DFT results

When bulk Br2 Pb1 (Pnma) is measured, the band gap is 4.23 eV (from exciton spectrum). With HSE06@PBE, we obtain for a 2D sheet of Br2 Pb1 (Cmce, no. 64) (3 layers) a calculated minimum direct energy gap of 3.503 eV. With DFT-LDA, we obtain for the (010) surface of W3Ge2Si4 (C2/m) (9.1 Å film) an average distance from each atom to its closest neighbor of 2.514 Å, a separation of the film's two opposite outermost atomic planes of 7.255 Å and a separation of the closest pair of atoms of 2.480 Å. With r2SCAN meta-GGA, we obtain for C substituting for N (site 7 of 8) in Ge3Si3N8 (Pm) (1 in 16) a substitution energy E_sub of 3.25 eV. With PET-OMat-S+D3(BJ) (machine-learned potential), we obtain for the Se(S) defect (next to 3 Cd and 3 Zn) in Cd1 Mg1 S3 Zn1 (P3m1, no. 156) (1 in 12) a substitution energy E_sub of 0.42 eV. With r2SCAN meta-GGA, we obtain for the N(O) defect in Cu2 O2 Sr1 (I4_1/amd, no. 141) (25% N) a net μ_spin per cell of 1 μ_B and a largest atomic spin magnetic moment of 0.308 μ_B. Calculations on the As(S) defect in Hf2 S2 Se4 Zr1 (Cm, no. 8) (1 in 6) with r2SCAN+D3(BJ) yield a substitution energy E_sub of 2.72 eV. With DFT (PBEsol), we obtain for the Fe(Co)⁰ defect in Co1 Fe1 (Cmmm, no. 65) (32-atom cell) an electronic density of states near the Fermi level (within about 0.4 eV) of 0.876 states/eV per atom, a spin polarisation in the vicinity of the Fermi level of -56.27 %, a net μ_spin per cell of 70.33 μ_B and a largest atomic spin magnetic moment of 2.594 μ_B. With r2SCAN meta-GGA, we obtain for Cu1 Ni1 Ru1 (I4mm, no. 107) an electronic density of states near the Fermi level (within about 0.2 eV) of 1.199 states/eV per atom and a mean Fermi speed of 2.866 10⁵ m/s. With PBE+D3(BJ), we obtain for a sheet of TaAsBr (R3m) (3 layers) a calculated band gap of 0.00 eV. In the lab, bulk As1 B1 (zinc blende, F-43m) shows a smallest direct gap of 4.12 eV (300 K, spectroscopic ellipsometry). With rev-vdW-DF2, we obtain for a 2D sheet of As1 B1 (P-6m2, no. 187) (1 layer) a calculated minimum direct energy gap of 0.852 eV. With r2SCAN meta-GGA, we obtain for the V(Cu)⁰ defect in Cu2 Si2 Th1 (I4/mmm, no. 139) (25-atom cell) an average outward relaxation of the first-neighbor shell around the defect of -0.051 Å and a maximum displacement of a host atom from its unrelaxed position of 0.055 Å. With DFT-LDA, we obtain for the (001) surface of rock-salt ZrC (Fm-3m) (7.0 Å film) an electronic density of states near the Fermi level (within about 0.2 eV) of 0.194 states/eV per atom. With r2SCAN meta-GGA, we obtain for LaThIr6B4 (P6/mmm) a formation energy from the elements of -0.73 eV atom⁻¹. Calculations on the (110) facet of chalcopyrite CuGaSe2 (I-42d, no. 122) (8.0 Å film) with DFT (PBEsol) yield an E_vac − E_VBM of 5.20 eV. With DFT (PBEsol), we obtain for the Cl(O) defect (site 6 of 8) in Hf1 O8 Ti1 V2 (Pm, no. 6) (12.5% Cl) an electronic density of states near the Fermi level (within about 0.4 eV) of 0.248 states/eV per atom, a spin polarisation in the vicinity of the Fermi level of 95.95 %, a net μ_spin per cell of 3 μ_B and a largest atomic spin magnetic moment of 1.628 μ_B. Calculations on a 2D sheet of S2 Ta1 (R-3m, no. 166) (4 layers) with LDA+SOC yield an electronic density of states near the Fermi level (within about 0.2 eV) of 0.509 states/eV per atom. Calculations on O6 S1 W1 (R-3, no. 148) with PET-MAD-S 1.6 (machine-learned potential) yield a Debye temperature from elastic constants of 697.8 K. Calculations on the (11-20) facet of As1 Ga1 In1 Sb1 (R3m, no. 160) (8.8 Å film) with DFT (PBE) yield a calculated band gap of 0.71 eV. Calculations on a 2D sheet of Bi3 Sb1 Te6 (Cm, no. 8) (2 layers) with rev-vdW-DF2 (remark: doubtful) yield an E_vac − E_VBM of 5.12 eV. Calculations on a 2D sheet of Bi1 Sb1 Se2 Te1 with HSE06 hybrid DFT (remark: doubtful: it includes the strain energy of another functional's geometry) yield an E_mix (reference: BiSbTe3 and BiSbSe3 sheets of the same type) of 14.73 meV atom⁻¹. With MACE-MPA-0 (machine-learned potential), we obtain for C1 Nb2 (P-3m1, no. 164) a V/N of 14.1 Å³ per atom. With DFT-LDA, we obtain for a 2D sheet of Janus SnSSe (4 layers) (remark: doubtful) a CBM depth below vacuum of 5.27 eV. With HSE06@PBE, we obtain for the (0001) surface of GaAlO3 (R-3) (17.7 Å film) a CBM depth below vacuum of 2.33 eV. Calculations on the (110) surface of Ga4GeS8 (C2/m) (7.0 Å film) with PBE+D3(BJ) (remark: doubtful: the cells may differ in a second way, such as a distortion that only some of them made, so their differences needn't come from the stated change) yield an E_vac − E_VBM of 6.21 eV.